ordered Ti0.6Zr0.4N (R-3m)
functional: MACE-MPA-0 (machine-learned potential)
volume: 11 Å³/atom

SnGeN2 (Ima2)
functional: r2SCAN meta-GGA
lattice constant a: 5.664 Å
lattice constant b: 7.734 Å
lattice constant c: 5.093 Å
density: 6.531 g/cm³
mean distance to the nearest neighbour: 1.954 Å
shortest distance from Ge to its first shell of neighbours: 1.828 Å

CuPt-ordered In0.5Ga0.5Sb, under biaxial strain of +2% in the (11-20) plane, other dimensions fixed
functional: DFT (PBEsol)
mean distance to the nearest neighbour: 2.729 Å
shortest distance from Sb to its first shell of neighbours: 2.688 Å
longest distance from Sb to its first shell of neighbours: 2.866 Å

hcp Mg (P63/mmc)
functional: LAK
volume: 22 Å³/atom
measured: volume 23.79 Å³/atom (diffraction)

cobalt nickel silicide Co3NiSi8 (Pmmm), ε_biax = +1% in the (001) plane
functional: DFT (PBEsol)
energy relative to the unstrained cell: 2.706 meV/atom
mean in-plane stress, positive in tension: 3.254 GPa

GeBi2Te4, two-dimensional crystal
functional: HSE06@PBE
remark: doubtful
ionization energy: 4.9 eV

ordered In0.5Ga0.5Se (P-3m1), ε_biax = -2.4% in the (0001) plane
functional: PBE+D3(BJ)
hole mass (harmonic mean over directions): 0.233 m_e
energy relative to the unstrained cell: 9.513 meV/atom
mean in-plane stress, positive in tension: -2.388 GPa

t-HfO2, ε_biax = +1% in the (001) plane
functional: DFT (PBE)
lowest optical phonon at the zone centre (negative if imaginary): -44.44 cm⁻¹
mean electronic relative permittivity: 5.037
long-wavelength refractive index (mean over directions): 2.244
birefringence (extraordinary less ordinary index): -0.144
measured: unstrained HfO2 (phase not stated): electronic permittivity 4 (refractive index squared), refractive index 1.95 (infrared)